Calculated properties

formula; symmetry; system; method; remark; result; measured
perovskite CsCdF3; -; point defect Al_Cd, substituted fraction x = 1/7; HSE06; -; "calculated widest gap near the Fermi level 5.154 eV; calculated gap between filled and empty levels 0.000 eV"; -
Y2Sc3In3N8; P-4m2, No. 115; -; TPSSh; -; "calculated widest gap near the Fermi level 0.978 eV; calculated gap between filled and empty levels 0.978 eV"; -
InGa5Te3Se3; -; point defect Se_Te× (site 1 of 3) in a sheet, cell size N_atoms = 36; LDA; -; "calculated widest gap near the Fermi level 1.656 eV; calculated gap between filled and empty levels 1.656 eV"; -
rhombohedral perovskite LaGaO3; -; -; HISS; -; "calculated widest gap near the Fermi level 6.778 eV; calculated gap between filled and empty levels 6.778 eV"; LaGaO3 (Pnma): band gap 4.4 eV
RaHN; I4mm, No. 107; -; HSE06; -; "calculated widest gap near the Fermi level 1.879 eV; calculated gap between filled and empty levels 1.879 eV"; -
CsLiTeCl6; P312, No. 149; point defect Va_Cl×, cell size N_atoms = 27; r²SCAN; -; "calculated widest gap near the Fermi level 1.194 eV; calculated gap between filled and empty levels 1.120 eV"; -
Sr2GeO4; Fddd; -; RS-DDH; -; "calculated widest gap near the Fermi level 6.612 eV; calculated gap between filled and empty levels 6.612 eV"; -
CdZn2S2Se; Cm; -; HSE06; -; "calculated widest gap near the Fermi level 2.301 eV; calculated gap between filled and empty levels 2.301 eV"; -
ZrSHCl; R3m, No. 160; -; rev-vdW-DF2; -; "calculated widest gap near the Fermi level 2.092 eV; calculated gap between filled and empty levels 2.092 eV"; -
WMo3S6Te2; Pm; -; GW (G0W0@r2SCAN); -; "calculated widest gap near the Fermi level 1.238 eV; calculated gap between filled and empty levels 1.238 eV"; -
In2V2O7; C2/m, No. 12; -; HSE06; -; "calculated widest gap near the Fermi level 2.033 eV; calculated gap between filled and empty levels 0.959 eV; largest spin moment on one atom 0.875 μB"; -
Ga8P7As; Fmm2, No. 42; point defect In_Ga (site 4 of 4), substituted fraction x = 1/24; HSE06; -; "calculated widest gap near the Fermi level 2.191 eV; calculated gap between filled and empty levels 2.191 eV"; -
SnSe5; C2/m, No. 12; -; vdW-DF2; -; "calculated widest gap near the Fermi level 0.341 eV; calculated gap between filled and empty levels 0.341 eV"; -
Cd3ZnSe2Te2; Amm2, No. 38; point defect Bi_Te, substituted fraction x = 1/8; r²SCAN; doubtful; calculated widest gap near the Fermi level 0.415 eV; -
langasite-type Ca3Al3Si2TaO14; -; point defect Va_Ca×, cell size N_atoms = 46; HSE06; -; "calculated widest gap near the Fermi level 4.533 eV; calculated gap between filled and empty levels 0.591 eV; net spin moment of the cell 2 μB; largest spin moment on one atom 0.625 μB"; -
orthorhombic ZnSiN2; Pna21; Mo substituting for Si, 1 in 8; r²SCAN; doubtful; calculated widest gap near the Fermi level 1.762 eV; -
Sc3InAl2N6; Pm, No. 6; point defect Ga_Al (site 2 of 2), substituted fraction x = 1/8; TM; -; "calculated widest gap near the Fermi level 1.369 eV; calculated gap between filled and empty levels 1.369 eV"; -
Cs2SnHgBr6; R-3, No. 148; point defect Br_i×, cell size N_atoms = 30; SOGGA; -; "calculated widest gap near the Fermi level 0.459 eV; calculated gap between filled and empty levels 0.000 eV"; -
Mg5ZnO6; Pmmm, No. 47; point defect N_O (site 3 of 4), substituted fraction x = 1/24; GGA-PBEsol; -; "calculated widest gap near the Fermi level 2.684 eV; calculated gap between filled and empty levels 0.220 eV"; -
Zn6S2Se3Te; P-4m2, No. 115; point defect Va_S×, cell size N_atoms = 24; HSE06; -; "calculated widest gap near the Fermi level 2.133 eV; calculated gap between filled and empty levels 2.133 eV"; -
eulytine (Bi4Si3O12); -; point defect Au_Bi, substituted fraction x = 1/8; mBJ; doubtful; calculated widest gap near the Fermi level 2.489 eV; undoped Bi4Si3O12 (I-43d): optical gap 4.35 eV (single crystal, transmission cut-off wavelength)
SrPb2Te3; P-3m1, No. 164; point defect Va_Te× (next to 3 Pb and 3 Sr), cell size N_atoms = 24; r2SCANh; -; "calculated widest gap near the Fermi level 1.148 eV; calculated gap between filled and empty levels 1.148 eV"; -
wolframite InTaO4; -; -; r2SCAN0; -; "calculated widest gap near the Fermi level 6.451 eV; calculated gap between filled and empty levels 6.451 eV"; -
orthorhombic KNbO3; -; point defect N_O (5-fold site), substituted fraction x = 1/24; HSE06; doubtful; calculated widest gap near the Fermi level 1.871 eV; -